Simulation summary

At the DFT-r2SCAN level, CrAg3 in I4/mmm shows a cell volume per atom of 17.1 Å3/atom.
According to DFT-HSE06, rhombohedral Al8As3Sb5 in #160 (R3m ordering, 12% unlike pairs) has a cell volume per atom of 26.9 Å3/atom.
At the DFT-PBEsol level, Mn7Pb in Fm-3m (remark: doubtful) shows a cell volume per atom of 12.6 Å3/atom.
Experimentally, In (I4/mmm) has a volume of 26.02 Å³/atom (diffraction). According to DFT-r2SCAN, cubic In in #223 has a cell volume per atom of 27.0 Å3/atom.
According to MS2, D019 Ti3In in P63/mmc (+1% biaxial strain in the (0001) plane) has a cell volume per atom of 18.0 Å3/atom.
According to DFT-PBEsol, tetragonal AlIn3As2Sb2 in #115 (+3.6% uniaxial strain parallel to [100]) has a cell volume per atom of 29.9 Å3/atom.
According to DFT-r2SCAN, trigonal PtFeF6 in #163 (NM calculation) has a cell volume per atom of 11.0 Å3/atom.
At the DFT-PBEsol level, CoNi2Pd2Cu3 in P4mm shows a cell volume per atom of 11.9 Å3/atom.